Calculated properties

| Compound | Symmetry | Functional | Result | experiment |
|---|---|---|---|---|
| KPO3 | Pnma, No. 62 | r²SCAN | formation energy -2.4 eV atom⁻¹ | KPO3 (monoclinic, P21/c): formation enthalpy = -2.583 eV/atom |
| LiBaAs | P-6m2, No. 187 | r2SCAN+rVV10 | volumetric mass density 4.53 g/cm^3; signed distance to the hull of all other phases (positive above) 44 meV atom⁻¹; cohesion energy 3.45 eV atom⁻¹ | - |
| NaAlSe2 | I4/mcm | r2SCAN+rVV10 | minimum optical vibrational frequency 75 cm^-1; maximum zone-center phonon frequency with LO-TO splitting 413 cm^-1; frequency of Na vibrating in phase with its periodic images 117 cm^-1 | - |
| Sr2PdCuH6 | Fm-3m | r²SCAN | formation energy -0.5 eV atom⁻¹ | - |
| Na3Sc7S12 | C2/m | HSE | computed band gap Eg 2.3 eV | - |
| Cs2Be2O3 | P2_1/c, No. 14 | r2SCAN+rVV10 | cell volume per atom 20 Å^3/atom | - |
| PbHo2S4 | Pnma | r2SCAN+rVV10 | cell volume per atom 24 Å^3/atom | - |
| RhAsS | P2_13, No. 198 | r²SCAN | clamped-ion dielectric permittivity ε(∞) 16.89; frequency of the softest optical mode at the Brillouin-zone center 146 cm^-1; maximum zone-center phonon frequency with LO-TO splitting 383 cm^-1; inverse effective dielectric constant (1/ε∞ − 1/ε_0) 0.0097 | - |
| BaIr2P2 | I4/mmm, No. 139 | r2SCAN+rVV10 | volumetric mass density 9.83 g/cm^3; signed distance to the hull of all other phases (positive above) 22 meV atom⁻¹; cohesion energy 5.87 eV atom⁻¹; density of states at the Fermi energy 0.48 per eV per atom | - |
| NaZn4Sb3 | P6_3/mmc, No. 194 | r²SCAN | cell volume per atom 25 Å^3/atom | volume = 24.94 Å³/atom (295 K, diffraction) |
| Ca3Ga2Ti3O12 | Ia-3d, No. 230 | HSE | computed smallest direct band-gap energy Eg,dir 5.69 eV | - |
| Pb2MgWO6 | Pmn2_1, No. 31 | r²SCAN | volumetric mass density 9.17 g/cm^3; signed distance to the hull of all other phases (positive above) -4 meV atom⁻¹; cohesion energy 5.34 eV atom⁻¹ | Pb2MgWO6 (C2221): density = 9190 kg/m³, or 9.19 g/cm³ |